DFT results

According to r2SCAN, Zr4Sb2O11 (space group C2/c) has an E_f of -2.95 eV atom⁻¹.
According to r²SCANh, trirutile LiNbWO6 has a theoretical E_g (direct) of 3.78 eV, a bandgap calculated with spin–orbit coupling (SOC) of 3.70 eV, a density ρ of 6.25 g/cm3 and a ΔE vs. competing phases of 4 meV/atom.
According to HSE06+D3, MnW17Se36 (space group Amm2) has a volume per atom of 19.2 Å^3/atom.
According to r2SCAN, Nd2Zn15Ge2 (space group R-3m) has a volume per atom of 16.3 Å^3/atom. In experiments on it, the volume is 16.53 Å³/atom (diffraction).
According to r2SCAN, Ti4O5 (space group I4/m) has a total magnetic moment per atom of 0.00 μ_B/atom.
According to r2SCAN, CaPt3O6 (space group Cmmm) has a bulk modulus K of 207 GPa.
At the HSE06 level, Cd3Zn2TeS4 (space group Imm2) shows a theoretical E_g (direct) of 1.31 eV and a bandgap calculated with spin–orbit coupling (SOC) of 1.29 eV.
According to r2SCAN, TiRh8 (space group I4/mmm) has a particle elongation (Gibbs–Wulff construction) of 1.03, an ECS flatness of 1, a proportion of the equilibrium particle surface occupied by the dominant facet type of 43 %, a weighted surface energy γ̄ (Wulff shape) of 2.34 J/m2, an E_form (5 nm NP) of -0.020 eV atom⁻¹ and a Wadell sphericity of the Wulff polyhedron of 0.96.
At the r2SCAN level, B2 ScRu(2 1 0) surface (space group Pm-3m) shows an E_surf of 2.21 J/m2.
At the r2SCAN level, Mn3Pd (space group P-4m2) shows a density ρ of 7.61 g/cm3, a ΔE vs. competing phases of 4 meV/atom, a crystal binding energy relative to isolated atoms of 3.72 eV atom⁻¹ and a DOS at the Fermi level of 0.59 per eV per atom.
According to r2SCAN, the (0001) surface of Sr3FeN3 (space group P63/m) has an energy of hydrogen adsorption with the regularized-restored SCAN (r²SCAN) functional of -0.97 eV, an adsorption energy of NH2 calculated with the r²SCAN functional of -1.39 eV and an E_ads(H) − E_ads(NH2) (r²SCAN) of 0.42 eV.
At the r2SCAN level, Ti3SnN2 (space group P63/mmc) shows a total magnetic moment per atom of 0.00 μ_B/atom.
At the r2SCAN level, Hf2AlSi2 (space group Immm) shows a bulk modulus K of 148 GPa.
According to r2SCAN, Ba2Ni2Hg (space group Cmmm) has a shear modulus μ of 15 GPa and an elastic modulus of 37 GPa.
According to r2SCAN, ZrTi2N4(1 3 0) surface (space group Cmcm) has an E_surf of 1.58 J/m2.
According to r2SCAN, MgAl2SiN4 (space group Pmn21) has an E_f of -1.50 eV atom⁻¹.